B3LYP gives orthorhombic O9 Sn1 Sr3 Zr2 (space group Cmmm) a calculated E$_g$ of 5.82 eV.
HSE06@PBE gives an atomically thin sheet of monoclinic ordered W$_{0.5}$Mo$_{0.5}$O$_3$ (space group Pm) (2 layers) a calculated E$_g$ of 2.23 eV.
DFT-PBE gives the (10-10) surface of Ag2Ga (space group P-62m) (20.3 Å film) a calculated E$_g$ of 0.00 eV.
HSE06@PBE gives GeSi3 (space group P2/m) a calculated E$_g$ of 1.01 eV.
AM05 gives an atomically thin sheet of trigonal Ge2 S5 Sc2 (space group P$\bar{3}$m1) (1 layer) a calculated E$_g$ of 0.98 eV.
DFT-r2SCAN gives orthorhombic Cu3 Ni1 (space group Pmmm) a calculated E$_g$ of 0.00 eV. Experimentally, Cu0.75Ni0.25 (alloy, Fm-3m) has a band gap of 0 eV (metallic, no gap).
mBJ predicts that monoclinic Al2 O8 Sc2 Si1 (space group Cm) has a calculated E$_g$ of 4.81 eV.
HSE06@PBE predicts that rhombohedral N2 Na1 Nb1 (space group R$\bar{3}$m) has a calculated E$_g$ of 2.10 eV.
PBE+D3(BJ) gives an atomically thin sheet of trigonal ordered PtS$_{0.5}$Se$_{0.5}$Te (space group P3m1) (1 layer) (remark: doubtful: the gap is so narrow that the bands may be crossed or inverted) a calculated E$_g$ of 0.03 eV.
HSE06@PBE gives a (100) slab of rutile HfO$_2$ (7.2 Å film) a calculated E$_g$ of 5.71 eV. In experiments on bulk HfO2 (phase not stated), the band gap is 5.68 eV (approximate value).
DFT-PBE gives the (11-20) surface of MgCdS2 (space group P3m1) (6.1 Å film) a calculated E$_g$ of 2.59 eV.
optB88-vdW predicts that monoclinic In1 Nb2 S4 Sc1 Se4 (space group Cm) has a calculated E$_g$ of 0.00 eV.
DFT (LDA) predicts that monoclinic Co4 Fe1 (space group C2/m) has a calculated E$_g$ of 0.00 eV.
HSE06@PBE gives the (001) surface of LiAlO2 (space group P41212) (9.4 Å film) a calculated E$_g$ of 5.52 eV.
DFT-PBE gives an atomically thin sheet of ordered Mo$_{0.25}$W$_{0.75}$S$_2$ a calculated E$_g$ of 1.84 eV.
DFT-PBEsol gives orthorhombic Ge1 Mg1 S4 Zn1 (space group Imma) (remark: doubtful: the gap is so narrow that the bands may be crossed or inverted) a calculated E$_g$ of 0.03 eV.
DFT-PBE predicts that an atomically thin sheet of ordered Hf$_{0.5}$Zr$_{0.5}$Se$_3$ has a calculated E$_g$ of 0.42 eV.
DFT-r2SCAN gives orthorhombic Nb1 O4 Ru1 (space group Cmmm) a calculated E$_g$ of 0.00 eV.
DFT-PBE gives anatase TiO$_2$ (space group I4$_1$/amd) a calculated E$_g$ of 2.11 eV. Experiment gives it a band gap of 3.2 eV (anatase, bulk).
PBEsol+D3 predicts that a (11$\bar{2}$0) slab of trigonal ordered Ga$_{0.5}$Al$_{0.5}$N (space group P3m1) (4.7 Å film) has a calculated E$_g$ of 1.64 eV.
HSE06@PBE predicts that a (001) slab of tetragonal Ge1 O4 Zr1 (space group I4$_1$/a) (5.3 Å film) has a calculated E$_g$ of 5.47 eV.
HSEsol predicts that an atomically thin sheet of monoclinic Bi1 Sb1 Se2 Te1 (space group C2/m) (2 layers) has a calculated E$_g$ of 0.83 eV. Measurements on bulk Bi1 Sb1 Se2 Te1 (tetradymite solid solution, R-3m) find a band gap of 0.3 eV (77 K, scanning tunneling spectroscopy).
WC gives a (100) slab of monoclinic ordered W$_{0.5}$Mo$_{0.5}$GeSi (space group C2/m) (16.0 Å film) a calculated E$_g$ of 0.00 eV.
DFT-r2SCAN predicts that a (101) slab of tetragonal Ni1 Zr2 (space group I4/mcm) (6.0 Å film) has a calculated E$_g$ of 0.00 eV. Experiment gives bulk Ni1 Zr2 (I4/mcm) a band gap of 0 eV (a metal, no gap).
DFT-PBE predicts that monoclinic Al1 Hf2 N6 Ti1 Zr2 (space group C2) has a calculated E$_g$ of 0.00 eV.
DFT-HSE06 predicts that S (space group P3221) has a calculated E$_g$ of 2.78 eV. Experiment gives S (orthorhombic, Fddd) a band gap of 2.6 eV.
DFT-PBE predicts that the (010) surface of MnP-type MoAs (space group Pnma) (10.1 Å film) has a calculated E$_g$ of 0.00 eV.
WC predicts that a (111) slab of L12 TiZn$_3$ (space group Pm$\bar{3}$m) (6.7 Å film) has a calculated E$_g$ of 0.00 eV.
DFT (LDA) predicts that the (010) surface of AlGa3As4 (space group Cm) (6.0 Å film) has a calculated E$_g$ of 0.80 eV. When Ga0.75Al0.25As (alloy, F-43m) is measured, the band gap is 1.81 eV (film, 300 K, direct, reflectivity).
DFT-PBE predicts that a (100) slab of tetragonal In1 Li1 O2 (space group I4$_1$/amd) (4.3 Å film) has a calculated E$_g$ of 1.89 eV. In experiments on In1 Li1 O2 (I41/amd), the optical gap is 4.0 eV (from a Tauc plot, at an unstated temperature, by diffuse reflectance, on a powder).
HSE06@PBE predicts that CsRbSe (space group P4/nmm) has a calculated E$_g$ of 2.70 eV.
HSE06+D3(BJ) predicts that the (11-20) surface of MgZnO2 (space group P3m1) (4.9 Å film) has a calculated E$_g$ of 3.76 eV. As measured, MgZnO2 (alloy, P63mc) has a band gap of 4.5 eV (film).